First-principles data

Q: What does HISS+SOC give for CsHO (1 0 0) [Pnma, No. 62] (d_slab = 4.4 Å)?
A: The calculated smallest valence-to-conduction band gap at the same k-point is 4.502 eV.

Q: What does hybrid DFT (HSE06) give for NaLiZnSe2 [C2/m]?
A: The calculated smallest valence-to-conduction band gap at the same k-point is 2.765 eV.

Q: What does HISS give for CaO (112̄0) [P6₃/mmc, No. 194] (d_slab = 9.9 Å)?
A: The calculated smallest valence-to-conduction band gap at the same k-point is 4.293 eV.
Experimentally, bulk CaO (Fm-3m) has a smallest direct gap of 7.08 eV (assigned to Γ though others put the least direct gap at X, at an unstated temperature).

Task: estimate the hybrid DFT (HSE06) result for Ba₂InO₃Br (1 0 0) [P4/nmm, No. 129] (d_slab = 6.4 Å).
Answer: calculated smallest valence-to-conduction band gap at the same k-point 2.488 eV

Task: estimate the BEEF-vdW result for In₂S (101̄0) [P31m, No. 157] (d_slab = 11.4 Å).
Answer: calculated smallest valence-to-conduction band gap at the same k-point 0.408 eV

Q: What does DFT (PBEsol) give for K2NiF4-type Ca₂SiO₄ (0 0 1) (d_slab = 11.6 Å)?
A: The calculated smallest valence-to-conduction band gap at the same k-point is 3.561 eV.

Q: What does HISS give for the (100) surface of YSc2N3 [P21/m] (5.6 Å film)?
A: The calculated smallest valence-to-conduction band gap at the same k-point is 1.454 eV.

Task: estimate the N12 result for Lu2O3 [R-3c].
Answer: calculated smallest valence-to-conduction band gap at the same k-point 4.484 eV
As measured, Lu2O3 (Ia-3) has a band gap of 5.5 eV (optical edge).

Q: What does hybrid DFT (HSE06) give for In₂Al₂AsSb₃ (0 1 0) [P1, No. 1] (d_slab = 4.4 Å)?
A: The calculated smallest valence-to-conduction band gap at the same k-point is 2.038 eV.

Q: What does DFT (PBEsol) give for Fr₂KYBr₆ [Fm3̄m, No. 225]?
A: The calculated smallest valence-to-conduction band gap at the same k-point is 4.090 eV.

Q: What does r²SCAN+D3(BJ) give for Al₂CS [I4̄2d, No. 122]?
A: The calculated smallest valence-to-conduction band gap at the same k-point is 2.066 eV.

Q: What does HISS give for the (100) surface of RbAuSe [Cmcm] (10.1 Å film)?
A: The calculated smallest valence-to-conduction band gap at the same k-point is 2.847 eV.

Q: What does HISS give for Hf2SnSSe5 [Cm]?
A: The calculated smallest valence-to-conduction band gap at the same k-point is 1.636 eV and the directionally averaged hole effective mass (harmonic mean) is 0.324 m_0.

Q: What does hybrid DFT (HSE06) give for Cd₂HgSSe₂ (1 1 0) [Cmc2₁, No. 36] (d_slab = 12.8 Å)?
A: The calculated smallest valence-to-conduction band gap at the same k-point is 1.882 eV.

Task: estimate the DFT (PBEsol) result for MgZn₂S₂Se (0 1 0) [Imm2, No. 44] (d_slab = 11.8 Å).
Answer: calculated smallest valence-to-conduction band gap at the same k-point 2.131 eV

Q: What does HSE06+D3(BJ) give for LaCO [C2/m, No. 12]?
A: The calculated smallest valence-to-conduction band gap at the same k-point is 4.379 eV.

Q: What does hybrid DFT (HSE06) give for In₃Al₂P₄As (1 0 0) [C2, No. 5] (d_slab = 18.2 Å)?
A: The calculated smallest valence-to-conduction band gap at the same k-point is 1.426 eV.

Task: estimate the vdW-DF-C09 result for Ge₂AlTaO₆ [R3, No. 146].
Answer: calculated smallest valence-to-conduction band gap at the same k-point 2.608 eV

Task: estimate the HSEsol result for CaAuBiSe₃ (0 1 0) [P2₁/m, No. 11] (d_slab = 8.1 Å).
Answer: calculated smallest valence-to-conduction band gap at the same k-point 1.790 eV

Q: What does HSE03 give for the (100) surface of CdZn4O5 [I-4] (14.7 Å film)?
A: The calculated smallest valence-to-conduction band gap at the same k-point is 1.882 eV.

Task: estimate the WC result for ZnTiO₃ [Cmc2₁, No. 36].
Answer: calculated smallest valence-to-conduction band gap at the same k-point 2.591 eV
Measurements on ZnTiO3 (R-3) find a band gap of 3.1 eV.

Q: What does DFT (PBEsol) give for InAl₄P₂As₃ (0 1 0) [Cm, No. 8] (d_slab = 6.0 Å)?
A: The calculated smallest valence-to-conduction band gap at the same k-point is 0.638 eV.

Q: What does hybrid DFT (HSE06) give for the (110) surface of LiHTe [Pmc21] (11.2 Å film)?
A: The calculated smallest valence-to-conduction band gap at the same k-point is 3.257 eV.

Task: estimate the GW (G0W0 from r²SCAN) result for Al2BAs3 [Imm2].
Answer: calculated smallest valence-to-conduction band gap at the same k-point 1.838 eV